NaOsS6Sr2 [Fm-3m], under an applied pressure of 1.5 GPa; PBEsol; volume: 21.5 Å^3/atom
PtTe4W [P-3m1]; PET-OMat-S (machine-learned potential) (remark: doubtful: it relaxed to a cell whose proportions differ from the given one's by over 8%); volume: 28.3 Å^3/atom
InAl2BN4 [Pm]; PET-OMat-S (machine-learned potential); volume: 10.7 Å^3/atom
Hf2O8TiZr [P-42m], under biaxial strain of +1.2% in the (001) plane; r²SCAN; volume: 10.9 Å^3/atom
Zr2NbWC4 [C2/m], -2.4% uniaxial strain along [100]; PBEsol; volume: 11.4 Å^3/atom
AlHfN4Zr2 [Pmm2]; SevenNet-l3i5 (machine-learned potential); volume: 11.4 Å^3/atom
Mn2O8Rb3V [P-3m1]; PBE+U; volume: 16.2 Å^3/atom
Au2Li [P-3m1]; PBE; volume: 16.5 Å^3/atom
AlNbO6Sr2 [P4/mmm]; r²SCAN; volume: 12.0 Å^3/atom
B2 AlNi; r²SCAN; volume: 11.7 Å^3/atom; vs observed: volume 11.96 Å³/atom (diffraction)
Be12Ta [I4/mmm], +4.5% biaxial strain in the (100) plane; CHGNet 0.3.0 (machine-learned potential); volume: 9.2 Å^3/atom
MoW [R-3m]; MACE-MPA-0 (machine-learned potential); volume: 16.3 Å^3/atom
CuHg3 [Pm-3m]; LAK; volume: 26.0 Å^3/atom
Al5Ir [R-3c]; PBEsol; volume: 14.9 Å^3/atom
NiPtSi [F-43m], under biaxial strain of -1.5% in the (110) plane; SevenNet-0 (machine-learned potential); volume: 14.1 Å^3/atom
NbP [I4_1md]; PBE; volume: 16.0 Å^3/atom